- ordered Sn0.375Ge0.625 (space group #8), ε_biax = +2% in the (001) plane: MACE-MPA-0 (machine-learned potential) strain-induced change in total energy 5.585 meV per atom, average in-plane stress (σ_xx + σ_yy)/2 (tensile > 0) 1.575 GPa
- Hf2SnSb3 (space group P-4m2), +0.75% biaxial strain in the (100) plane: r2SCAN (remark: without LO-TO splitting) maximum zone-center phonon frequency (no LO-TO splitting) 196 cm⁻¹
- SrS2 (space group #71): LC-ωPBE theoretical direct band gap 8.202 eV
- Rb4Li2BiSb (space group #38): evGW0@PBEsol theoretical energy band gap 1.19 eV
- Mg3Y (space group Pm-3m): HSE12 theoretical energy band gap 0.00 eV
- Ta3Rh (space group #223): HSE06 theoretical energy band gap 0.00 eV [measured: band gap 0 eV (A15, a metal, no gap)]
- ZnSc2Zr (space group P4/mmm): r2SCAN ρ_calc 4.824 g/cm^3, mean NN distance 2.981 angstrom, a 3.237 angstrom, lattice constant c 8.096 angstrom, mean Zn-site bond distance (CN = 12) 3.013 angstrom
- GaAl2B2N5 (space group #160): r2SCAN formation enthalpy -0.96 eV per atom
- Ba2Mg3Ge (space group #166): HISS mean density of states in a window of roughly ±0.2 eV centred on E_F 0.511 states/eV per atom
- BaZrP2 (space group #166): vdW-DF-C09 (remark: without LO-TO splitting) maximum zone-center phonon frequency (no LO-TO splitting) 316 cm⁻¹
- CsRbLiSb (space group #11): PBEsol (remark: doubtful) ε_∞ (isotropic average) 6.600, directionally averaged long-wavelength refractive index 2.569
- Cu3Pt (space group #25): PBEsol theoretical energy band gap 0.00 eV [measured: Cu3Pt (disordered fcc (A1), Fm-3m): band gap 0 eV (metallic, no gap)]
- 3R graphite (C), under an applied pressure of 3 GPa: r2SCAN+rVV10 volume per atom 8.2 Å^3/atom [measured: C (R-3m) at ambient pressure: volume 8.74 Å³/atom (diffraction)]
- Heusler HfPd2Sn (space group #225), ε_biax = -1.6% in the (001) plane: LDA volume per atom 16.9 Å^3/atom
- C15 TaCr2: r2SCAN mean density of states in a window of roughly ±0.2 eV centred on E_F 0.848 states/eV per atom
- AuLiCu2 (space group #123): PBEsol elastic-constant Debye temperature T_D 295.2 K